With r2SCAN+rVV10, we obtain for Li3RbCs3Te3 (P4/nmm) a Wulff-averaged surface energy of 0.17 J m⁻², a largest {hkl} Wulff area fraction of 60 %, a flatness of the equilibrium crystal shape of 2.95, an elongation ratio of the Wulff shape of 1 and a formation energy E_f of 5 nm NPs of -1.036 eV atom⁻¹. With PBEsol, we obtain for SnMgNa2Se4 (I-42m) a shear elastic modulus of 11 GPa and a tensile modulus of 28 GPa. Calculations on PbTiO3 (R-3) with HSE06 yield an enthalpy of formation of -2.39 eV atom⁻¹. In the lab, PbTiO3 (P4mm) shows a formation enthalpy of -1194 kJ/mol (298 K, Kubaschewski's thermochemical tables). Calculations on a (001)-oriented surface of RuPtP8F24 (Amm2) with r2SCAN+rVV10 (remark: perhaps lowered by a distortion) yield a surface energy γ of 0.16 J m⁻².